First-principles data

r²SCAN gives Ca2Sb2O7 (Imma) a net magnetization of 0.00 μB per atom.
HSE06 predicts that Lu2Zr2O7 (C2/m) has a calculated bandgap energy of 5.81 eV.
r2SCAN, against HSE06's band edges predicts that a Tl dopant on a Mg site in forsterite (dimagnesium silicate) has an E_C − E_D of 2.74 eV, an acceptor CTL w.r.t. VBM of 4.36 eV, an ionisation energy of the defect's deepest level with respect to the closer band edge of 2.74 eV, a photon energy ħω_max at the maximum of the defect emission band of 2.67 eV and a defect capture barrier E_b (classical) of 1.38 eV.
r2SCAN+rVV10 predicts that Sc2CF2 (P-3m1) has a bulk elastic modulus of 89 GPa.
r²SCAN gives a (10-11) slab of MgCo6Ge6 (P6/mmm) (spin polarisation off) a specific surface energy of 1.52 J/m².
r²SCAN predicts that monoclinic Ga2S3 (Cc) has a lightest principal electron mass of 0.23 m₀, a largest principal value of the conduction-band effective mass tensor of 0.36 m₀, a CB to CB+1 separation ΔE at the CBM k-point of 0.51 eV, a smallest vertical gap to the next band up among states near the conduction band edge of 0.44 eV, an energy of the lowest opposite-spin conduction state above the conduction band minimum of 0.00 eV and a m_h* along the lightest direction of 0.62 m₀.
HSE06 gives Sr2PtTe (Fm-3m) a calculated bandgap energy of 1.15 eV.
r²SCAN gives CaNi3Ga2 (P6/mmm) a net magnetization of 0.00 μB per atom.
r²SCAN gives PtAu15 (P-6m2) an elongation of the equilibrium crystal habit of 1, a flatness of the Wulff construction of 1.03, a fractional area of the dominant set of symmetry-equivalent faces on the Wulff polyhedron of 39 %, an area-averaged γ of the equilibrium crystal shape (ECS) of 0.94 J/m², an E_f of a 5 nm nanoparticle of 0.144 eV/atom and a Wulff crystal sphericity of 0.94.
r²SCAN predicts that CaReB4 (Pbam) has an atomic volume of 10.3 A^3/atom.
r²SCAN gives TaVGeC (P63mc) a net magnetization of 0.00 μB per atom.
HSE06 gives BGGSe (P1) a calculated bandgap energy of 2.78 eV. Experiment gives BaGa2GeSe6 (R3) a band gap of 2.38 eV.
the study of doping limits (r2SCAN, against HSE06's band edges) gives Sr2CdO3 (C2/c) an n-type doping limit below the CBM of 0.43 eV.
HSE06+D3 gives Sr3Ga2O6 (P2_1) an atomic volume of 17.2 A^3/atom.
r2SCAN+rVV10 predicts that magnesium orthostannate (Imma) has a formation enthalpy of -2.49 eV/atom.
r²SCAN gives BaCu9Si4 (I4/mcm) a crystal density of 7.05 g/cm³, an energy above the convex hull of competing phases of -49 meV per atom, a cohesive energy E_c of 4.20 eV/atom and a N(E_F) of 0.16 per eV per atom.
r2SCAN+rVV10 predicts that claudetite I (arsenious oxide) has an atomic volume of 15.3 A^3/atom. In the lab, it shows a volume of 16.56 Å³/atom (diffraction).
r²SCAN gives Li18Ta17ReO36 (Amm2) a formation enthalpy of -2.51 eV/atom.
r²SCAN predicts that a (111) slab of Fe3AlSi2 (P4/mmm) (spin polarisation off) has a specific surface energy of 2.80 J/m².
r2SCAN+rVV10 gives a (116) slab of ZrGa2 (I4_1/amd) a work function Φ of 4.33 eV.
r²SCAN predicts that WCr2 (Fd-3m) has a crystal density of 12.35 g/cm³, an energy above the convex hull of competing phases of 268 meV per atom, a cohesive energy E_c of 4.71 eV/atom and a N(E_F) of 1.34 per eV per atom.
r²SCAN gives a (114) slab of MgPd2Au (I4/mmm) a work function Φ of 4.58 eV.
TASK predicts that TiO2-II (Pbcn) has a calculated difference between the minimum direct gap and the fundamental gap with the TASK functional of 0.01 eV.
HSE06 gives SrNdCuS3 (Pnma) (remark: 4f levels left out) a calculated bandgap energy of 1.91 eV. When it is measured, the band gap is 1.94 eV (powder, diffuse reflectance).